MgCu (Pm-3m) by r²SCAN → net magnetic moment μ 0.0 μB/atom
ZrVIr (Amm2), (001) surface by r²SCAN → E_surf 2.6 J/m2
MnFe3Ga (P21/m), (12-3) surface by r²SCAN → E_surf 2.0 J/m2
Ba2InSbSe5 (Cmc21) by HSE → calculated electronic band gap 1.5 eV [experiment: band gap 1.92 eV (powder)]
SnV2CS2 (P-3m1) by r²SCAN → mean atomic volume 15 A^3/atom
BiMg16Sb7N24(101) slab (Pm) by r²SCAN (remark: may be polar) → E_surf 1.6 J/m2
CaHgCdF6 (P-6) by a fit to the RPA's screening (on r2SCAN's bands) → screening wavenumber 1.50 Å⁻¹
ZnHfN2 (P3m1) by HSE → calculated direct band gap 3.69 eV, calculated band gap with SOC 3.31 eV, ρ_calc 9.33 g/cm^3, decomposition energy (negative if stable) -45 meV atom⁻¹
Rb8WMo8Sb6TeO48 (C2) by r²SCAN → net magnetic moment μ 0.0 μB/atom
wurtzite BAs (P63mc) by r2SCAN+rVV10 → rigidity modulus 140 GPa, Young's modulus 316 GPa [experiment: BAs (cubic, F-43m): Young's modulus 388 GPa (single crystal); BAs (zincblende, F-43m): shear modulus 128 GPa (single crystal, averaged)]
BiSbO2S (P21/c) by r2SCAN+D4 → bulk elastic modulus 35 GPa
alpha-CoV2O6 (C2/m), (111) surface by r2SCAN+U+rVV10 → E_surf 1.0 J/m2
Zr5N6 (R-3m) by r²SCAN → heat of formation -1.6 eV per atom
In (P-3m1) by r2SCAN+rVV10 → ρ_calc 6.90 g/cm^3, decomposition energy (negative if stable) 45 meV atom⁻¹, cohesive energy 2.60 eV per atom, DOS(E_F) 0.43 per eV per atom [experiment: In (tetragonal, I4/mmm): density 7.29 g/cm³ (calculated from X-ray cell), cohesive energy 2.52 eV per atom]
In4SbAsP2(101) slab (I-4) by r2SCAN+rVV10 → E_surf 0.8 J/m2
LuYO3 (P6_3/mmc) by r²SCAN → bulk elastic modulus 152 GPa